First-principles data

orthorhombic AlIn2BSb4 [Amm2, #38] | PBEsol (remark: without LO-TO splitting) | highest zone-center phonon frequency 470 cm-1
hexagonal SnAg2Ba2As [P-6m2, #187] | MACE-MPA-0 (machine-learned potential) (remark: without LO-TO splitting) | highest zone-center phonon frequency 142 cm-1
orthorhombic CuLa2C [Immm, #71] | PBEsol (remark: without LO-TO splitting) | highest zone-center phonon frequency 686 cm-1
stannite copper cadmium germanium selenide, uniaxially strained by +1.6% along [100] | BEEF-vdW (remark: without LO-TO splitting) | highest zone-center phonon frequency 242 cm-1; vs expt.: unstrained Cu2CdGeSe4 (Pmn21): highest zone-centre phonon 277 cm⁻¹ (powder, 295 K, micro-Raman)
tetragonal SnCd2GeP4 [I-4, #82], (100) plane strained biaxially by +1.2% | HSE06 (remark: without LO-TO splitting) | highest zone-center phonon frequency 369 cm-1
InGaN2 [R-3m] | PBEsol (remark: without LO-TO splitting) | highest zone-center phonon frequency 565 cm-1
orthorhombic dicalcium cuprate [Immm, #71] | PBEsol (remark: without LO-TO splitting) | highest zone-center phonon frequency 655 cm-1; vs expt.: highest zone-centre phonon 670 cm⁻¹ (powder, FTIR transmission)
cubic BiMgIn [F-43m, #216], external pressure of 3 GPa | PET-OMAD-S (machine-learned potential) (remark: without LO-TO splitting) | highest zone-center phonon frequency 162 cm-1
TiN [P-62m], on the lattice of TiO | PBEsol (remark: without LO-TO splitting) | highest zone-center phonon frequency 755 cm-1
Li2YAlSe2S2 [C2] | MACE-MPA-0 (machine-learned potential) (remark: without LO-TO splitting) | highest zone-center phonon frequency 387 cm-1
hexagonal MoHfSi [P-62m, #189] | PBEsol (remark: without LO-TO splitting) | highest zone-center phonon frequency 415 cm-1
hexagonal Zr2N2Se [P6_3/mmc, #194], (0001) plane strained biaxially by -0.5% | HISS (remark: without LO-TO splitting) | highest zone-center phonon frequency 694 cm-1